Computed values

Within mBJ, MgMnMo2O8 (P2) is found to have a magnetic moment of 0.42 μB/atom.
Within PBEsol+SOC, MnWB (P4/mbm) (in the unit cell of MoWB) is found to have a magnetic moment of 0.51 μB/atom.
FeZn2InN (P4/mmm) was studied in DFT-HSE06 (remark: not the ground state), where its magnetic moment equals 0.72 μB/atom.
FePtO3 (Cmmm) was studied in WC, where its magnetic moment equals 0.60 μB/atom.
Within DFT-PBEsol, SmScSi (I4/mmm) (biaxially strained by +2.4% in the (100) plane) is found to have a magnetic moment of 2.01 μB/atom.
CoPt2 (Immm) (moments alternating up-down-up-down) was studied in AM05, where its magnetic moment equals 0.00 μB/atom.
IrIn2BiO8 (Cmmm) (biaxially strained by -0.8% in the (001) plane) was studied in DFT-HSE06, where its magnetic moment equals 0.17 μB/atom.
Within B1WC, CoPtBr6 (C2/m) (FM state) is found to have a magnetic moment of 0.38 μB/atom.
Within DFT-r2SCAN, Al7Mn3 (P3m1) is found to have a magnetic moment of 1.03 μB/atom.
Within r²SCAN+rVV10, C6H23N3NiO7Se (P-1) is found to have a magnetic moment of 0.05 μB/atom.
Ce2S2Te (P-3m1) (on the lattice of Lu2S2Te) was studied in PBEsol+SOC, where its magnetic moment equals 0.37 μB/atom.
Mn3Co4Ga (P4/mmm) was studied in DFT-PBEsol, where its magnetic moment equals 1.50 μB/atom.
Within LDA+U, 1:2 ordered perovskite barium nickel niobate (-2.25% [11-20] uniaxial strain) is found to have a magnetic moment of 0.13 μB/atom. Experimentally, unstrained Ba3NiNb2O9 (P-3m1) has a saturation moment per atom of 0.1467 μB (polycrystal, in a saturating field, 1.4 K, high-field DC magnetization).
Sr2ZrRuO6 (Fm-3m) was studied in DFT-PBEsol, where its magnetic moment equals 0.20 μB/atom.
MgTiFe4 (F-43m) (-0.5% uniaxial strain along [111]) was studied in r²SCAN+rVV10 (remark: doubtful), where its magnetic moment equals 1.24 μB/atom.
LuMn6Se8 (Fm-3m) was studied in DFT-PBEsol (remark: not the ground state), where its magnetic moment equals 1.69 μB/atom.